Calculated properties

MACE-MPA-0 (machine-learned potential) predicts that Ti₄VCN₄ (space group #71) (-1.6% isotropic strain within the (001) plane) has a strain energy per atom of 9.071 meV per atom and a mean biaxial stress (tension positive) of -9.888 GPa.
GGA-PBE predicts that Ti₂TaMoSi₄ (space group #25) (+0.75% isotropic strain within the (001) plane) has an electronic density of states near the Fermi level (within about 0.2 eV) of 0.473 states/eV per atom.
PBE+D3(BJ) predicts that bcc antimony has a V/N of 26 Å3/atom. In the lab, Sb (R-3m) shows a volume of 30.14 Å³/atom (diffraction).
GGA-PBEsol predicts that molybdenum digermanide (MoGe₂) (space group #62) (+1.5% isotropic strain within the (001) plane) has an a-axis length of 6.417 angstrom, a length of lattice vector b of 3.486 angstrom, a unit-cell edge length c of 8.484 angstrom, a ρ_calc of 8.441 g cm⁻³, a ⟨d_NN⟩ of 2.594 angstrom and a minimum first-shell coordination distance d_min of Mo of 2.558 angstrom. In the lab, MoGe2 (Pnma) shows a = 6.343, b = 3.451, c = 8.582 Å (diffraction, on the paper's own axes). In the lab, unstrained MoGe2 (β, MoSi2 type, I4/mmm) shows a density of 8.91 g/cm³ (X-ray).
vdW-DF-cx predicts that AuCu₃Sn₄ (space group #10) (uniaxially strained by +1.5% along [100]) has a V/N of 20 Å3/atom.
GGA-PBE gives strontium nitride chloride (Sr₂NCl) (space group #166) a V/N of 24 Å3/atom. As measured, it has a volume of 22.81 Å³/atom (diffraction).
PBE+D3(BJ) predicts that ZnAl₂SnO₆ (space group #164) (-2% isotropic strain within the (0001) plane) has a strain along the (0001) plane normal of 3.011 %.
r²SCAN gives Mg₂TlZn (space group #216) (with the lattice vectors of Mg₂TlAl) an electronic density of states near the Fermi level (within about 0.2 eV) of 0.431 states/eV per atom and a Fermi velocity averaged over the Fermi surface of 12.58 10⁵ m/s.
SevenNet-0 (machine-learned potential) gives LaCrO3 (space group R-3c) a V/N of 12 Å3/atom. When it is measured, the volume is 11.79 Å³/atom (diffraction).
GGA-PBEsol predicts that Sn₅C₃ (space group #215) has a lowest ω_opt(Γ) (< 0 if imaginary) of 70.04 cm⁻¹.
SevenNet-0+D3(BJ) (machine-learned potential) predicts that LiLaO₂ (space group #166) (remark: without LO-TO splitting) has an ω_max(Γ) of 413 cm⁻¹.
GGA-PBEsol predicts that MnNiF₄ (space group #65) has a maximum first-shell Ni–neighbour separation r_max of 2.033 angstrom.
r²SCAN gives HgSn₄S₂Te₃ (space group #107) (P = 1 GPa) an a-axis length of 4.257 angstrom, a unit-cell edge length c of 31.38 angstrom, a ρ_calc of 6.556 g cm⁻³, a ⟨d_NN⟩ of 2.867 angstrom and a mean first-shell distance at the Hg site of 3.014 angstrom.
GGA-PBE predicts that Ba₂MnMoO₆ (space group #225) (P = 4 GPa) has a V/N of 13 Å3/atom. Experimentally, Ba2MnMoO6 (Fm-3m) at ambient pressure has a volume of 13.62 Å³/atom (diffraction).
r²SCAN predicts that PtAl₄ (space group #68) has an electronic density of states near the Fermi level (within about 0.4 eV) of 0.356 states/eV per atom.
GFN1-xTB (tight binding) gives InAlPAs (space group #160) (+1% isotropic strain within the (0001) plane) a V/N of 24 Å3/atom.
GGA-PBEsol gives rock-salt hafnium carbide a V/N of 12 Å3/atom.
MACE-MPA-0 (machine-learned potential) predicts that KYS₂ (space group #166) (uniaxially strained by +1.5% along [1-100]) has a V/N of 27 Å3/atom. Measurements on unstrained KYS2 (R-3m) find a volume of 25.54 Å³/atom (293 K, diffraction).
GGA-PBE gives an atomically thin sheet of GeSSe (in-plane ε_xx = ε_yy = +2%) a theoretical band gap E_g of 0.3 eV.
PET-OMAD-S (machine-learned potential) gives InBP2 (space group R3m) (-1.2% biaxial strain in the (0001) plane) a V/N of 17 Å3/atom.
GGA-PBEsol gives ZnHfO3 (space group R3c) a C13 of 129.3 GPa, a C33 of 258.9 GPa, a C44 of 80.12 GPa, a ν_H of 0.316, a longitudinal wave velocity of the polycrystalline aggregate of 5.891 km s⁻¹ and a transverse wave speed c_T in a polycrystalline solid of 3.056 km s⁻¹.
SevenNet-0 (machine-learned potential) gives In₂Al₂P₃As (space group #160) a V/N of 24 Å3/atom.
r2SCAN+D3(BJ) predicts that CdSnO2 (space group Pm) has a V/N of 17 Å3/atom.
GGA-PBEsol gives Rb₆AuCuO₂ (space group #187) (remark: doubtful) a m_e* of 0.57 m₀.